| Formula | Space group | expt. | Functional | Remark | B0 [GPa] |
|---|---|---|---|---|---|
| β-H₂NiO₂ | - | bulk modulus = 88 GPa | r2SCAN+rVV10 | - | 74 |
| AgAuSn | I4/mmm | - | MACE-MPA-0 (machine-learned potential) | - | 66 |
| Mo3Pt | Pm-3m | - | GGA-PBEsol | - | 290 |
| Na3 P1 S2 Se2 | No. 4 | - | MACE-MPA-0 (machine-learned potential) | - | 20 |
| C1 Si2 Sn3 | No. 119 | - | GGA-PBE | - | 66 |
| Ge3 Hf1 Si2 | No. 8 | - | PET-OMAD-S (machine-learned potential) | - | 69 |
| AuCu3-type ScIn₃ | No. 221 | - | GGA-PBE | - | 56 |
| As1 Co1 | No. 186 | As1 Co1 (MnP-type orthorhombic, Pnma): bulk modulus = 123 GPa (high-pressure diffraction) | r²SCAN | doubtful | 109 |
| ordered InP₀.₅Sb₀.₅ | No. 156 | - | SevenNet-l3i5 (machine-learned potential) | - | 43 |
| Cd1 S1 | No. 194 | Cd1 S1 (hexagonal, P63mc): bulk modulus = 59 GPa (293 K, polycrystal average from single-crystal data) | GGA-PBEsol | - | 82 |
| AlBNP | P3m1 | - | GGA-PBEsol | - | 171 |
| ordered GaTe₀.₂₅Se₀.₅S₀.₂₅ | No. 156 | - | MACE-MPA-0+D3(BJ) (machine-learned potential) | - | 33 |
| TaNbN2 | P3m1 | - | PET-MAD-S 1.6 (machine-learned potential) | - | 239 |
| ordered ZnGa₀.₅Al₁.₅O₄ | No. 8 | - | SevenNet-l3i5 (machine-learned potential) | - | 184 |
| ordered Cd₀.₅Zn₀.₅S₀.₅Se₀.₅ | No. 25 | - | MACE-MPA-0 (machine-learned potential) | - | 52 |
| CuAu-ordered GaP₀.₅As₀.₅ | No. 115 | - | r²SCAN | - | 84 |